Formula, Space group, Case, Theory, Remark, Result, observed
sulphur (S), P3_221, -, DFT (LDA), doubtful: it relaxed to a cell whose proportions differ from the given one's by over 8%, volume per atom 21.1 A^3/atom, "S (Fddd): volume 25.76 Å³/atom (298 K, diffraction)"
ScYN2, P4/mmm, -, LAK, -, hole eff. mass (directional harmonic avg.) 0.381 m_0, -
PbSrSn2O6, P-6m2, -, DFT-HSE06, -, computed bandgap energy 3.96 eV, -
SnGeS4, P2/m, -, PBE0@PBE, -, computed minimum vertical band gap 2.425 eV, -
Li2NiW2O8, P-1, -, PBE+U, -, total magnetic moment per atom 0.00 μ_B/atom, -
Pb3GeSe4, Cm, 3 GPa, rev-vdW-DF2, -, volume per atom 26.6 A^3/atom, -
GeVCSn, R3m, -, r2SCAN+rVV10, "doubtful: the average over energy may be far from the value at the Fermi level itself, and can even change the other way", average DOS within approximately ±0.2 eV of the Fermi level 0.502 states/eV per atom, -
CrMoCN, P-6m2, 2 GPa, DFT-PBEsol, -, volume per atom 8.9 A^3/atom, -